tetragonal InAl2P2N (I-4m2)
functional: PBEsol
theoretical smallest direct gap: 0.319 eV

cubic LiF (Fm-3m), biaxial ε∥ = +1%, (111) plane
functional: revPBE
remark: doubtful
hole mass (harmonic mean over directions): 2.340 m_e

rock-salt NbC (Fm-3m), +1% biaxial strain in the (001) plane
functional: PBE
volume: 11.4 Å³ per atom
lab value: unstrained NbC (Fm-3m): volume = 11.16 Å³/atom (diffraction)

wurtzite ZnS (P63mc), -0.8% biaxial strain in the (0001) plane
functional: HSE03
theoretical smallest direct gap: 3.329 eV
lab value: unstrained ZnS (2H, P63mc): band gap = 3.91 eV (2 K, gap at Gamma)